Q: What does HSE06@PBE give for a slab model of the (100) surface of InGaAlAs3 (t_film ≈ 8 Å, surface ∥ parent {100}_tet, P replacing the outermost As)?
A: The calculated band gap is 1.73 eV.

Q: What does r²SCAN give for a freestanding sheet of In2SbCl (space group P-6m2) (layer count 3)?
A: The calculated band gap is 0.00 eV.

Task: estimate the GGA-PBEsol result for a (010)-oriented ordered Hf0.5Zr0.5MoC2 surface (space group C2/m) (thickness t = 7.9 Å).
Answer: calculated band gap 0.00 eV

Q: What does DFT-LDA give for a (11-20)-oriented MgBi surface (space group P-6m2) (thickness t = 5.5 Å)?
A: The calculated band gap is 0.00 eV.

Q: What does GGA-PBEsol give for Na6SO5 (space group P3)?
A: The calculated band gap is 1.36 eV.

Task: estimate the HSE result for ordered In0.5Al0.25Ga0.25P0.5As0.5 (space group Fmm2).
Answer: calculated band gap 1.57 eV

Q: What does RPBE give for Rh3Ir (space group Pmm2)?
A: The calculated band gap is 0.00 eV.

Q: What does r2SCAN+rVV10 give for ordered Pb2Hf0.5Zr0.5SnO6 (space group Amm2)?
A: The calculated band gap is 2.72 eV.

Q: What does HSE06@PBE give for a (010)-oriented ordered Mg0.25Cd0.25Zn0.5O surface (space group Cm) (thickness t = 5.1 Å)?
A: The calculated band gap is 3.03 eV.

Task: estimate the PBE0@PBE result for a sheet of Hf2Se3S (space group Cm) (1 layer).
Answer: calculated band gap 2.00 eV
Experiment gives bulk Hf2Se3S (alloy, P-3m1) a band gap of 1.35 eV (300 K, optical absorption edge).

Q: What does HSE give for Si3Sn2Ge (space group Cm)?
A: The calculated band gap is 0.75 eV.

Q: What does GGA-PBEsol give for the (11-20) surface of Cd2HgS2Te (space group P3m1) (8.6 Å film)?
A: The calculated band gap is 1.18 eV.

Q: What does r²SCAN give for a (110)-oriented LiPd2Sn surface (space group Fm-3m) (thickness t = 6.6 Å)?
A: The calculated band gap is 0.00 eV.

Q: What does r2SCAN+rVV10 give for a freestanding sheet of copper(I) chloride (space group P4_2/ncm) (layer count 4)?
A: The calculated band gap is 2.53 eV.
As measured, bulk CuCl (γ) has a band gap of 3.4 eV (direct).

Q: What does HSE06@PBE give for a (001)-oriented wolframite indium tantalate surface (thickness t = 10.4 Å)?
A: The calculated band gap is 4.50 eV.

Task: estimate the GGA-PBEsol result for a (0001)-oriented β-germanium nitride surface (space group P6_3/m) (thickness t = 6.2 Å).
Answer: calculated band gap 1.22 eV

Q: What does GGA-PBE give for a (100)-oriented Rb3PtO2 surface (space group P4_2/mnm) (thickness t = 13.0 Å)?
A: The calculated band gap is 0.00 eV.

Q: What does PBEsol+D3(BJ) give for a freestanding sheet of SnSSe (space group C2/m) (layer count 2)?
A: The calculated band gap is 0.80 eV.
When SnSSe (alloy, P-3m1) is measured, the band gap is 1.59 eV (nanostructure, diffuse reflectance).

Task: estimate the HSE result for a freestanding sheet of ordered GaTe0.125Se0.375S0.5.
Answer: calculated band gap 2.91 eV

Q: What does HSEsol give for a (100)-oriented ordered CdS0.4Se0.4Te0.2 surface (space group I-4m2) (thickness t = 8.6 Å)?
A: The calculated band gap is 1.93 eV.

Q: What does HSE give for ordered Al0.75Ga0.25As (space group P-43m)?
A: The calculated band gap is 1.70 eV.
In the lab, Al0.75Ga0.25As (alloy, F-43m) shows a band gap of 2.0 eV (300 K, indirect, Schottky barrier photoresponse).

Task: estimate the optB88-vdW result for selenium disulfide (space group C2).
Answer: calculated band gap 1.23 eV

Q: What does HSE give for ordered LiTa0.5Nb0.5O3 (space group R3)?
A: The calculated band gap is 5.69 eV.

Task: estimate the HSE result for a (100)-oriented cesium tetrabromoaluminate surface (space group Pnma) (thickness t = 12.6 Å).
Answer: calculated band gap 5.58 eV